First-principles data

germanium-I; RPBE (remark: without LO-TO splitting); highest-frequency Γ mode without LO–TO splitting: 268 cm-1; vs experiment: highest zone-centre phonon = 301 cm⁻¹ (diamond type, Raman scattering)
monoclinic copper(II) fluoride; LDA (remark: not the ground state); net spin moment: 0.31 μB per atom
VMo2WSe8 in P-6m2, #187; rVV10 (remark: doubtful: it includes the strain energy of another functional's geometry); formation energy: -0.53 eV atom⁻¹
PtIn2 in Fm-3m; PBE (remark: without LO-TO splitting); highest-frequency Γ mode without LO–TO splitting: 132 cm-1
GeSiS4 in I-4, +2% biaxial strain in the (001) plane; HSE06@PBE; calculated energy gap: 3.49 eV
ordered Sn0.5Si0.5SSe in P2/m, #10; PBE+D3(BJ); formation energy: -0.44 eV atom⁻¹
Nb2Ti2CN3 in Pmmm, #47, +0.5% uniaxial strain parallel to [010]; PET-OMAD-S (machine-learned potential); strain-induced change in total energy: 0.423 meV per atom; uniaxial tensile stress (negative in compression): 2.668 GPa
Ru5W2Ta3 in P2/m, #10, biaxially strained by +1% in the (001) plane; r²SCAN; DOS within ~0.2 eV of EF: 0.556 states/eV per atom
dinickel germanide in P6_3/mmc, #194, P = 10 GPa; PBEsol; DOS within ~0.2 eV of EF: 0.574 states/eV per atom
PbAl in R-3m; PBEsol (remark: doubtful: the k-mesh, or the interpolation on it, may be too coarse); DOS within ~0.2 eV of EF: 0.460 states/eV per atom; mean Fermi velocity ⟨vF⟩: 12.80 10⁵ m/s
Al2PAs in R3m, +3% uniaxial strain along [0001], other dimensions held; HSE06@PBE; calculated Eg^dir: 2.844 eV
Ca2SrF6 in I4/mmm, #139, +1.5% uniaxial strain parallel to [100]; HSE06@PBE; calculated energy gap: 9.20 eV
Ni2Pt3Fe in P2/m, #10; PET-OMat-S (machine-learned potential); GH: 99.60 GPa; Hill Young's modulus EH: 248.1 GPa; VRH Poisson's ratio: 0.246; isotropic aggregate VP: 4.314 km s⁻¹; S-wave velocity of the polycrystalline material: 2.505 km s⁻¹; Debye temperature ΘD from the average sound velocity: 349.9 K
bcc tantalum; PBE; atomic volume: 18.3 Å3/atom; vs experiment: volume = 18.01 Å³/atom (diffraction)
2H-Si0.5Ge0.5, -4.5% uniaxial strain parallel to [11-20]; PBE (remark: without LO-TO splitting); highest-frequency Γ mode without LO–TO splitting: 408 cm-1; vs experiment: Si0.5Ge0.5 (diamond-type random alloy, Fd-3m): highest zone-centre phonon = 490 cm⁻¹ (film, 300 K, Raman scattering)
Ti2NbHfO8 in Pm, #6, shear strain of +1.2% between the [100] and [010] directions; MACE-MPA-0 (machine-learned potential); strain-induced change in total energy: -0.271 meV per atom; σ_shear: 0.707 GPa
Na2HCl in R-3m, #166; PET-OMat-S+D3(BJ) (machine-learned potential); formation energy: -1.14 eV atom⁻¹
InGaSTe2, sheet; PET-OMAD-S (machine-learned potential); formation energy: -0.24 eV atom⁻¹
SnAl2PbO6 in R3, #146; PBE; atomic volume: 11.3 Å3/atom
tetragonal strontium stannate; MACE-MPA-0+D3(BJ) (machine-learned potential); atomic volume: 13.4 Å3/atom; vs experiment: SrSnO3 (Pnma): volume = 13.07 Å³/atom (diffraction)
ordered CaZr0.5Ti0.5O3 in P4/mmm, #123; SevenNet-0 (machine-learned potential); formation energy: -3.08 eV atom⁻¹
Ag2LiGe in Fm-3m, #225; LDA; DOS within ~0.2 eV of EF: 0.231 states/eV per atom; mean Fermi velocity ⟨vF⟩: 10.91 10⁵ m/s
SiO2 in Ima2, at 4 GPa; PBEsol; atomic volume: 16.0 Å3/atom; vs experiment: SiO2 (P3221) at ambient pressure: volume = 12.55 Å³/atom (diffraction)
ordered Sn0.5Si0.5O2 in F-43m, #216; LDA; VRH Poisson's ratio: 0.394; isotropic aggregate VP: 7.299 km s⁻¹; S-wave velocity of the polycrystalline material: 3.055 km s⁻¹; Debye temperature ΘD from the average sound velocity: 369.7 K
Nb2ZrSnS8 in P3m1, #156, biaxially strained by +0.8% in the (0001) plane; PBE+D3(BJ); a-axis length: 3.522 Å; c-axis lattice parameter: 22.87 Å; mass density: 4.408 g/cm^3; ⟨dNN⟩: 2.523 Å; min. Zr–1NN distance: 2.535 Å; longest Zr–X distance (X = first-shell neighbor): 2.536 Å
InB3N4 in C2/m, #12; HSE06@PBE; calculated energy gap: 1.34 eV
Al2CoRu in P4/mmm, #123; PBEsol; formation energy: -0.62 eV atom⁻¹
Al2NP in R3m, #160, biaxially strained by +2% in the (0001) plane; PBE+D3(BJ); atomic volume: 15.3 Å3/atom
SrZn2Sb2 in P-3m1; PBE+D3(BJ); atomic volume: 26.8 Å3/atom; vs experiment: volume = 27.06 Å³/atom (diffraction)
WFe3Li4O8 in R-3m, #166; PBE+U; atomic volume: 10.0 Å3/atom
Al2Mg in P-3m1, #164; PBEsol; atomic volume: 18.1 Å3/atom
ordered In0.25Ga0.75P in Cm, #8; PBEsol; atomic volume: 21.4 Å3/atom